Simulation summary

formula, space group, system, method, remark, result, experimental value
C5H10F6N2O4Se2, P21/c, -, r²SCAN+D3(BJ), -, volume per atom 11.1 Å^3/atom, -
HfTe2, P63mc, -, r²SCAN+D3(BJ), -, volumetric mass density 7.690 g/cc; mean nearest-neighbor separation 2.878 Å; lattice constant a 3.968 Å; average nearest-neighbor distance at the 6-coordinate Hf site 2.879 Å, -
ordered In0.75Ga0.25As0.5Sb0.5, #25, -, hybrid DFT (HSE06), -, calculated electronic band gap 0.19 eV, -
chalcopyrite copper indium diselenide, #122, applied [001]–[100] shear of +1.8%, DFT (r2SCAN), doubtful: the gap is so narrow that the bands may be crossed or inverted, calculated electronic band gap 0.02 eV, "unstrained CuInSe2 (chalcopyrite, I-42d): band gap 1.04 eV (single crystal, 300 K, spectroscopic ellipsometry)"